{"formula": "Cd3Pd", "sg": "I4/mmm", "xc": "rSCAN", "volume [Å³ per atom]": 18.5}
{"formula": "B1 zinc(II) oxide", "case": "-1.5% uniaxial strain along [001]", "expt.": "unstrained ZnO (P63mc): volume = 11.90 Å³/atom (298 K, diffraction)", "xc": "DFT (PBEsol)", "volume [Å³ per atom]": 9.7}
{"formula": "SrRuHgH6", "sg": "R3m", "xc": "PBE0", "volume [Å³ per atom]": 11.4}
{"formula": "AlLiC", "sg": "F4̄3m", "xc": "r2SCAN meta-GGA", "volume [Å³ per atom]": 9.8}
{"formula": "HfO₂ (hafnia)", "sg": "P4₂/nmc", "case": "at 7.5 GPa", "expt.": "HfO2 (P21/c) at ambient pressure: volume = 11.53 Å³/atom (diffraction)", "xc": "PET-OMAD-S (machine-learned potential)", "volume [Å³ per atom]": 10.5}
{"formula": "ZnK₂RbCsSb₂", "sg": "R3m", "xc": "HSE06 hybrid DFT", "volume [Å³ per atom]": 48.0}
{"formula": "InAgAt₄", "sg": "I4̄", "case": "-0.8% biaxial strain in the (001) plane", "xc": "PET-MAD-S 1.6 (machine-learned potential)", "volume [Å³ per atom]": 42.3}
{"formula": "AgAl", "sg": "P213", "expt.": "AgAl (R-3m): volume = 17.18 Å³/atom (diffraction)", "xc": "DFT-LDA", "volume [Å³ per atom]": 15.9}